DFT results

Within PET-OMAD-S+D3(BJ) (machine-learned potential), CsRbCaH4 [I4mm] is found to have a cell volume per atom of 20 Å³ per atom. Ca2HgZnS4 [R3m] was studied in PET-MAD-S 1.6+D3(BJ) (machine-learned potential), where its cell volume per atom equals 26 Å³ per atom. K2ZnSnBi2 [P3m1] was studied in GGA-PBEsol, where its cell volume per atom equals 37 Å³ per atom. Mo3Ru2Cu3 [P-4m2] was studied in r²SCAN, where its cell volume per atom equals 14 Å³ per atom. Within PET-OMat-S (machine-learned potential), Ni2Co3Pd [P-6m2] (-1.5% biaxial strain in the (11-20) plane) is found to have a cell volume per atom of 12 Å³ per atom. Within r2SCAN+D3(BJ)-ATM, AsP5 [Cm] is found to have a cell volume per atom of 21 Å³ per atom. Within LDA, ZrPtPdAu [Pmmm] is found to have a cell volume per atom of 16 Å³ per atom. ZrAuZn [I4mm] was studied in SevenNet-0 (machine-learned potential) (remark: doubtful: it relaxed to a cell whose proportions differ from the given one's by over 8%), where its cell volume per atom equals 18 Å³ per atom. Within vdW-DF2, InTe [R3m] is found to have a cell volume per atom of 41 Å³ per atom. Measurements on InTe (Fm-3m) find a volume of 29.22 Å³/atom (diffraction). MgAgZn2 [I-4m2] was studied in PET-OMat-S (machine-learned potential), where its cell volume per atom equals 17 Å³ per atom. Within HSE, RuGa2 [Fddd] (pressurized to 3 GPa) is found to have a cell volume per atom of 14 Å³ per atom. Within MACE-MPA-0 (machine-learned potential), L12 FePd3 (pressurized to 5 GPa) is found to have a cell volume per atom of 14 Å³ per atom.